At the rev-vdW-DF2 level, palladium(II) bromide (C2/c) shows an average volume per atom of 27 A^3/atom. As measured, it has a volume of 27.39 Å³/atom (diffraction).

According to PBEsol, RuRhNi2 (P3m1) has a net spin moment of 0.1 μB/atom.